{"compound": "Hg2ZnS3(100) surface", "space_group": "Cmc2_1", "method": "HSE06, as a correction to r2SCAN+rVV10", "HSE06 ionization potential [eV]": 6.26, "electron affinity χ calculated with HSE06 [eV]": 4.97}
{"compound": "La4Au2O", "space_group": "Cmce", "method": "r²SCAN", "bulk modulus [GPa]": 68}
{"compound": "MnP-type VAs", "space_group": "Pnma", "system": "no spin", "method": "r²SCAN", "theoretical electronic band gap [eV]": 0.0, "experimental value": "VAs (Pnma): band gap = 0 eV (metallic, no gap)"}
{"compound": "Mg4HgS5", "space_group": "R3m", "method": "r2SCAN+rVV10", "hydrogenic donor binding energy [meV]": 68.4, "orbit radius of a donor electron in the hydrogenic model [Å]": 13.1, "total (electronic + ionic) dielectric constant ε_0 for screening of a point charge": 8.1}
{"compound": "YMg2 Laves phase(11-22) surface", "method": "r²SCAN", "E_vac − E_F [eV]": 3.5}
{"compound": "InAs2Se6", "space_group": "C2/c", "method": "HSE", "theoretical electronic band gap [eV]": 0.0}
{"compound": "MgV4O8", "space_group": "Imm2", "method": "HSE", "theoretical minimum direct band gap [eV]": 2.31, "crystal density [g cm⁻³]": 4.07, "decomposition energy (negative if stable) [meV atom⁻¹]": 84}
{"compound": "BaMg2S3", "space_group": "Immm", "method": "r2SCAN+rVV10", "formation energy from the elements [eV atom⁻¹]": -1.9}
{"compound": "Ba4ZrN4", "space_group": "P-1", "method": "derived from HSE06, and from the study of doping limits (r2SCAN, against HSE06's band edges)", "separation of the n-type and p-type Fermi-level pinning energies [eV]": 0.91}
{"compound": "PrCuSb2", "space_group": "P4/nmm", "system": "(102) surface", "method": "RPBE", "E_ads(H) from RPBE [eV]": -0.02}
{"compound": "Nb8CrRh23", "space_group": "P4/mmm", "method": "r²SCAN", "maximum local magnetic moment [Bohr magnetons]": 2.85, "μ_0M_s [T]": 0.06, "magnitude of the spin polarisation of the Fermi-level density of states [%]": 7, "energy by which FM order is favored over the best competing order [meV per magnetic atom]": 23}
{"compound": "chalcopyrite MgSnSb2", "system": "no spin", "method": "r2SCAN+rVV10", "crystal density [g cm⁻³]": 4.68, "cohesive energy (E_coh) [eV atom⁻¹]": 2.91}
{"compound": "NdAu2Ge2(102) surface", "space_group": "I4/mmm", "method": "r²SCAN", "E_vac − E_F [eV]": 4.0}
{"compound": "MnFe15P64", "space_group": "C2", "method": "r²SCAN", "V/N [Å³/atom]": 14}
{"compound": "Ti6AlSi", "space_group": "P-6m2", "method": "r²SCAN", "theoretical electronic band gap [eV]": 0.0}
{"compound": "CuCd2InSe4", "space_group": "I-42m", "method": "r2SCAN+rVV10", "{001} Wulff area fraction [%]": 2.5}